## rhombohedral Cd<sub>2</sub>SeTe (R3m, no. 160), biaxially strained by -1.2% in the (0001) plane
GGA-PBE results
lowest zone-center optical phonon frequency (negative if imaginary): 30.81 cm-1

## monoclinic cadmium tetraphosphide (CdP<sub>4</sub>) (P2<sub>1</sub>/c, no. 14)
r2SCAN meta-GGA results
bulk elastic modulus: 64 GPa

## rhombohedral YNi<sub>12</sub>B<sub>6</sub> (R-3m, no. 166)
GGA-PBE results
unit-cell edge length a: 9.472 Å
lattice parameter c: 7.367 Å

## anyuiite (AuPb<sub>2</sub>)
GGA-PBE results
V/N: 27 A^3/atom
experiment: volume = 25.13 Å³/atom (diffraction)

## Hf3ZrO8 (P-4m2)
GW (G0W0 from PBE) results
calculated bandgap energy: 6.0 eV

## Ge3Si11 (Imm2), +3% uniaxial strain along [100]
GGA-PBEsol results
strain energy: 8.329 meV atom⁻¹
uniaxial tensile stress (negative in compression): 4.292 GPa

## brookite titanium(IV) oxide, biaxially strained by +1.6% in the (010) plane
GGA-PBEsol results
m<sub>h</sub>* (harmonic average over directions): 1.534 m_e
strain energy: 4.304 meV atom⁻¹
mean biaxial stress (tension positive): 4.268 GPa
experiment: unstrained TiO2 (anatase, I41/amd): hole mass = 0.8 m_e (298 K)

## fluorite-type LuH2 (Fm-3m), +1% biaxial strain in the (111) plane
CHGNet 0.3.0 (machine-learned potential) results
strain energy: 0.630 meV atom⁻¹
mean biaxial stress (tension positive): 0.810 GPa

## tetragonal La<sub>2</sub>AuAgAl<sub>6</sub> (P4mm, no. 99)
GGA-PBEsol results
V/N: 21 A^3/atom

## stannous selenide (SnSe), 2D sheet
GGA-PBEsol results
in-plane ⟨Y<sub>2D</sub>⟩: 46.40 N/m

## Cs2TiPAs (Immm)
GGA-PBE results
ΔH<sub>f</sub>: -0.3 eV atom⁻¹

## Ti5Ge3 (P63/mcm), -2% uniaxial strain along [1-100]
GGA-PBE results
calculated bandgap energy: 0.0 eV
experiment: unstrained Ti5Ge3 (P63/mcm): band gap = 0 eV (metallic, no gap)

## rhombohedral AuCu<sub>6</sub> (R-3m, no. 166)
PET-OMat-S (machine-learned potential) results
elastic stiffness constant C<sub>44</sub>: 37.67 GPa
Hill-averaged Poisson ratio: 0.370
v<sub>L</sub> (polycrystal): 4.267 km/s
speed of sound (shear waves, polycrystal): 1.938 km/s
Debye temperature from elastic wave velocities: 276.9 K

## WNbTe4, 2D form, under an in-plane biaxial strain of +1%
GGA-PBEsol results
average nearest-neighbor distance: 2.733 Å
thickness t measured between outermost atomic centres: 3.807 Å
minimum first-shell distance around Te: 2.712 Å
longest Te–neighbour distance in the first coordination sphere: 2.804 Å

## monoclinic RuIrCo<sub>2</sub> (C2/m, no. 12), -1.6% uniaxial deformation along [010]
DFT-LDA results
magnetic moment per atom: 0.6 μB/atom

## rhombohedral Li<sub>2</sub>Sb<sub>2</sub>O<sub>3</sub>Te<sub>3</sub> (R3, no. 146)
GGA-PBEsol results
ΔH<sub>f</sub>: -1.0 eV atom⁻¹